Computed values

1. tin zinc telluride Sn3Zn2Te5 [#166]: LDA density of electronic states g(E) within roughly 0.2 eV on either side of the Fermi level 0.160 states/eV per atom
2. chalcopyrite magnesium germanium arsenide, +2.4% isotropic strain within the (100) plane: SevenNet-l3i5+D3(BJ) (machine-learned potential) mean atomic volume 25 Å^3/atom
3. ordered Hf2In0.5Ga0.5 [#12]: PBEsol calculated band gap 0.0 eV
4. BaAl4 [I4/mmm], +0.75% biaxial strain in the (001) plane: PBEsol wavenumber of the lowest-lying optical phonon at the Brillouin zone centre (negative if imaginary) 73.91 cm⁻¹
5. Fe6Pd5Ni [Immm]: r²SCAN magnetization M 1.7 Bohr magnetons per atom
6. HfSSe [#186], +0.75% [1-100] uniaxial strain: rev-vdW-DF2 calculated minimum direct band gap 1.452 eV
7. Ga3Al3Sb2PAs3 [Cm], -1.5% uniaxial strain along [100]: PET-MAD-S 1.6+D3(BJ) (machine-learned potential) elastic strain energy 1.759 meV/atom, uniaxial tensile stress (negative in compression) -1.536 GPa
8. chalcopyrite silver indium selenide [#122]: HSE06 cell parameter a 6.165 Å, c 11.90 Å, calculated density 5.590 g/cm3, average nearest-neighbor distance ⟨dNN⟩ 2.622 Å, shortest Se–X distance (X in the first shell) 2.604 Å, longest Se bond length in the first coordination shell 2.674 Å [expt.: a = 6.09, c = 11.69 Å (experiment), density 5.8 g/cm³ (chalcopyrite)]
9. Co3Ni7 intermetallic [#38], -1% [100] uniaxial strain: PBEsol cell parameter a 3.438 Å, unit-cell parameter b 3.487 Å, c 17.26 Å, calculated density 9.432 g/cm3, average nearest-neighbor distance ⟨dNN⟩ 2.428 Å, shortest Ni–X distance (X in the first shell) 2.419 Å
10. TiV3W8 [P-4m2]: r²SCAN density of electronic states g(E) within roughly 0.4 eV on either side of the Fermi level 0.811 states/eV per atom, spin polarization near the Fermi level 39.60 %, largest local magnetic moment (spin contribution) 1.259 μ_B
11. Ti4Ru8SnGe3 [Pm-3m]: HSE06 calculated minimum direct band gap 0.767 eV
12. TiCoNi2 intermetallic [#123], +2% isotropic strain within the (001) plane: LAK (remark: doubtful) mean atomic volume 12 Å^3/atom
13. hafnium zirconium ruthenium germanide HfZr2Ru4Ge4 [#71]: PET-OMat-S (machine-learned potential) (remark: without LO-TO splitting) highest Γ-point phonon frequency 296 cm⁻¹
14. indium zirconium iodide In2ZrI6 [#148]: PBEsol me* 1.43 m_0
15. HfIr5Al4 intermetallic [#123], +0.75% [001] uniaxial strain: r²SCAN density of electronic states g(E) within roughly 0.2 eV on either side of the Fermi level 0.182 states/eV per atom, elastic strain energy 0.720 meV/atom, uniaxial tensile stress (negative in compression) 2.217 GPa
16. BaTiBi2 intermetallic [#63]: AM05 heat of formation -0.5 eV atom⁻¹